DFT results

PET-MAD-S 1.6 (machine-learned potential) gives YRuIn5 intermetallic (P4/mmm) an elastic constant C44 of 45.24 GPa, a Poisson's ratio (Hill average) of 0.266, a longitudinal speed of sound in a polycrystal of 3.961 km/s, a transverse speed of sound in a polycrystal of 2.238 km/s and an elastic Debye temperature of 261.1 K.
optB86b-vdW gives Fe5Al4Si (iron aluminum silicide) (P4/mmm) ((110) in-plane biaxial strain of +3%, no out-of-plane cell relaxation) a net moment of 0.26 μB/atom.
B3LYP+SOC predicts that HgZn3Te4 (P-43m) has a lowest optical phonon at the zone centre (negative if imaginary) of 37.55 cm⁻¹.
MACE-MPA-0 (machine-learned potential) predicts that CoN (F-43m) (at 6 GPa) has a volume of 9.1 Å³/atom.
r2SCAN predicts that Al3AsIn3P5 (P3m1) has a mean electron mass of 0.41 m_e.
HSE06 gives A15 SnV3 (-1.5% uniaxial strain parallel to [110]) (remark: without LO-TO splitting) a top optical phonon of 270 cm-1.
r2SCAN gives Al4P3As (Amm2) (-4.5% biaxial strain in the (010) plane) an energy relative to the unstrained cell of 49.96 meV/atom and a mean in-plane stress, positive in tension of -8.578 GPa.
optB86b-vdW predicts that Pt3S2Se2Te2 (Cm) (remark: doubtful: it includes the strain energy of another functional's geometry) has an energy of formation of -0.38 eV/atom.
evGW0@r²SCAN predicts that Li2ScAlO4 (I-42m) has a computed smallest direct gap of 7.891 eV.
LDA gives Au3Bi2CsKNa (R3m) a computed band gap of 0.67 eV.
SevenNet-0+D3(BJ) (machine-learned potential) predicts that PbBrI (R-3m) (at 1 GPa) has a lowest optical phonon at the zone centre (negative if imaginary) of 18.76 cm⁻¹.
HSE06 predicts that Ti3Ni2Ga (P4/mmm) has a volume of 14.2 Å³/atom.
PBEsol gives KScO2 (potassium scandium oxide) (R3m) (remark: without LO-TO splitting) a top optical phonon of 520 cm-1.
PET-OMat-S (machine-learned potential) predicts that Fe4BiAs (iron bismuth arsenide) (Imma) has a volume of 16.0 Å³/atom.
When ZnPt (P4/mmm) is measured, the volume is 14.40 Å³/atom (diffraction). LDA gives ZnPt intermetallic (Pm-3m) a volume of 13.5 Å³/atom.
HSE06 gives Sc4AlN5 (Immm) a computed band gap of 1.25 eV.
DD-r²SCANH predicts that CsAgC2 (P42/mmc) has a computed smallest direct gap of 4.777 eV.
PET-OMAD-S (machine-learned potential) predicts that Ta2Cu2In intermetallic (I4/mmm) has a lowest optical phonon at the zone centre (negative if imaginary) of 70.52 cm⁻¹.
LDA gives Mg2CdSc6In3 (C2/m) a density of states within about 0.4 eV of the Fermi level of 0.879 states/eV per atom.
WC predicts that BaMnGa2Ge (P4/mmm) has a density of states within about 0.2 eV of the Fermi level of 0.414 states/eV per atom, a shear modulus (Hill average) of 52.84 GPa, a Young's modulus (Hill average) of 130.1 GPa, an elastic constant C11 of 202.8 GPa, an elastic constant C12 of 17.61 GPa and an elastic constant C13 of 16.29 GPa.
PET-OMat-S (machine-learned potential) predicts that HfTi2InC (hafnium titanium indium carbide) (P4/mmm) (remark: without LO-TO splitting) has a top optical phonon of 616 cm-1.
HSE06+D3(BJ) gives SiTe2 (Ibam) ((001) in-plane biaxial strain of +1.5%, no out-of-plane cell relaxation) a computed band gap of 0.43 eV.
SOGGA gives BaAu2Ga2 intermetallic (I4/mmm) a density of states within about 0.2 eV of the Fermi level of 0.564 states/eV per atom.
SevenNet-0 (machine-learned potential) predicts that RhPt5 intermetallic (C2/m) (+3.6% [100] uniaxial strain, lateral dimensions fixed) has an energy relative to the unstrained cell of 16.70 meV/atom and a uniaxial stress, positive in tension of 9.129 GPa.